Computed values

| compound | symmetry | measured | method | result |
|---|---|---|---|---|
| rubidium hydroxide (RbOH) | Pnma, no. 62 | - | HSE06 | calculated min. direct gap 5.32 eV |
| Be₃KLaO₅ | P321, no. 150 | - | HSE06 | calculated min. direct gap 1.72 eV |
| HfZrO2 | P-6 | - | HSE06 | calculated min. direct gap 0.22 eV |
| Ag3SbS4 | Pmn21 | - | HSE06 | calculated min. direct gap 1.19 eV |
| CsCl-type thallium(I) chloride | - | smallest direct gap = 3.41 eV (CsCl structure, 4.2 K, X6+ to X6-) | HSE06 | calculated min. direct gap 2.73 eV |
| CuTe₂Y | Pnma, no. 62 | - | HSE06 | calculated min. direct gap 1.21 eV |
| Tl2ZnF4 | I4/mmm | - | HSE06 | calculated min. direct gap 4.79 eV |
| TlBi2O4Cl | P4/mmm | - | HSE06 | calculated min. direct gap 2.93 eV |
| H₆Mg₂Os | P-3m1, no. 164 | - | HSE06 | calculated min. direct gap 4.12 eV |
| Li₂Na₄O₅Sn | I4mm, no. 107 | - | HSE06 | calculated min. direct gap 4.08 eV |
| BaHfN₂ | P4/nmm, no. 129 | smallest direct gap = 2.18 eV (298 K, diffuse reflectance) | HSE06 | calculated min. direct gap 2.28 eV |
| bismuth zinc titanate (Bi₂ZnTiO₆) | I4mm, no. 107 | - | HSE06 | calculated min. direct gap 3.78 eV |
| cubic SZO | - | - | HSE06 | calculated min. direct gap 5.27 eV |
| Cs₃H₅Mg | I4/mcm, no. 140 | - | r2SCAN | calculated min. direct gap 2.97 eV |
| KLiO₂Zn | C2/m, no. 12 | - | HSE06+D3 | calculated min. direct gap 4.09 eV; ρ 3.74 g cm⁻³; E_hull (compound itself excluded from the hull) 65 meV atom⁻¹ |
| 2H-CuO₂Y | P6₃/mmc, no. 194 | - | HSE06 | calculated min. direct gap 4.06 eV |
| cesium hexafluorohafnate (Cs₂HfF₆) | P-3m1, no. 164 | - | HSE06 | calculated min. direct gap 9.68 eV |
| CdO₆Pb₂Te | R-3, no. 148 | - | HSE06 | calculated min. direct gap 4.15 eV |
| Cd2Ta2O7 | Fd-3m | - | HSE06 | calculated min. direct gap 4.10 eV |
| BaBiClO₂ | Cmcm, no. 63 | band gap = 3.71 eV (powder, UV-vis diffuse reflectance) | HSE06 | calculated min. direct gap 4.36 eV |
| wurtzite indium(III) phosphide | P6₃mc, no. 186 | InP (P63mc): band gap = 1.42 eV (nanostructure, 300 K, photoluminescence) | HSE06 | calculated min. direct gap 1.42 eV |
| Bi₂Ca₄Se | I-42d, no. 122 | - | HSE06 | calculated min. direct gap 1.39 eV |
| germanium diiodide (GeI₂) | R-3m, no. 166 | GeI2 (P-3m1): band gap = 2.59 eV (optical measurement) | HSE06 | calculated min. direct gap 2.63 eV |
| SrCaBe4As4 | P4/mmm | - | HSE06 | calculated min. direct gap 1.30 eV |